First-principles data

PBEsol gives Nb4GaC2P in P-6m2, #187 an intrinsic resistivity at 300 K of 23.4 μΩ-cm.
PBEsol gives NbNiPt2 in Pmmn, #59 an intrinsic resistivity at 300 K of 17.8 μΩ-cm.
PBEsol gives Ag2ScSn in P4/mmm, #123 an intrinsic resistivity at 300 K of 15.8 μΩ-cm.
PBEsol predicts that Ba2InSi3 in Cm, #8 has an intrinsic resistivity at 300 K of 47.7 μΩ-cm.
PBEsol gives SrMgCu2 in R-3m, #166 an intrinsic resistivity at 300 K of 10.4 μΩ-cm.
Experiment gives VB2 (P6/mmm) a resistivity of 13 μΩ cm (295 K, handbook value). PBEsol predicts that AlB2-type VB2 in P6/mmm, #191 has an intrinsic resistivity at 300 K of 7.4 μΩ-cm.
r2SCAN gives MgYLa2O in P4/mmm an intrinsic resistivity at 300 K of 49.5 μΩ-cm.
PBEsol predicts that SrAg2Si2 in I4/mmm, #139 (using the SrAg2Zn2 cell parameters) has an intrinsic resistivity at 300 K of 13.8 μΩ-cm.